- TeO3 (R-3c), -1.5% biaxial strain in the (0001) plane: GW (G0W0@PBE) calculated energy gap 2.81 eV; vs measured: unstrained TeO3 (R-3c): band gap = 3.1 eV (reanalysis of a published diffuse reflectance spectrum)
- Sn<sub>2</sub>SSe (P4/mmm, no. 123): DFT (LDA) calculated energy gap 0.00 eV
- AgCrSe<sub>2</sub> (R3m, no. 160), +0.5% biaxial strain parallel to (0001): PBE0 calculated energy gap 1.57 eV; vs measured: unstrained AgCrSe2 (ordered layered phase, R3m): band gap = 0.5 eV (single crystal, optical conductivity from reflectivity)
- HfCl<sub>4</sub> (P2/c, no. 13), -1% [001] uniaxial strain: PBE+D3(BJ) calculated energy gap 3.88 eV